DFT results

## Sn2NbS6 (R-3)
rVV10 results
wavenumber of the lowest-lying optical phonon at the Brillouin zone centre (negative if imaginary): -102.6 cm-1

## NbW2Pt3 (P4/mmm)
PET-OMat-S (machine-learned potential) results
E_f: -0.33 eV/atom

## ordered Hf0.75Zr1.25Al (Cm)
PET-OMat-S (machine-learned potential) results
transverse wave speed cT in a polycrystalline solid: 2.475 km/s
Debye characteristic temperature from elastic data: 298.5 K

## ZnAl4P4S (R3m), on the lattice of ZnGa4P4S
DFT-PBEsol results
remark: without LO-TO splitting
highest Γ-point phonon frequency: 478 cm-1

## AgCOBr (Pmn2_1)
r²SCAN+D3(BJ) results
volume per atom: 22.0 A^3/atom

## FeB (Cmcm)
MACE-MPA-0 (machine-learned potential) results
remark: without LO-TO splitting
highest Γ-point phonon frequency: 717 cm-1

## hexagonal SnFe3, biaxial ε∥ = +2.4%, (0001) plane
DFT (LDA) results
volume per atom: 13.1 A^3/atom
measured: unstrained SnFe3 (P63/mmc): volume = 13.98 Å³/atom (diffraction)

## Mn2SrP2 (P-3m1)
hybrid DFT (HSE06) results
remark: doubtful: it relaxed to a cell whose proportions differ from the given one's by over 8%
wavenumber of the lowest-lying optical phonon at the Brillouin zone centre (negative if imaginary): 114.4 cm-1

## Ir2P2TeS (P2_1)
DFT-PBEsol results
average electronic part of the relative permittivity: 16.70
isotropically averaged refractive index n(λ → ∞): 4.087

## In5N2PAs2 (Imm2)
DFT-PBEsol results
computed E_gap: 0.00 eV

## BiIn2Ca (C2/m)
DFT (r2SCAN) results
ρ: 7.083 g/cm³
mean NN distance: 3.278 Å
avg. distance from Bi to its 12 NNs: 3.418 Å

## Cu2HgGeSe2Te2 (Fmm2)
DFT (r2SCAN) results
E_f: -0.21 eV/atom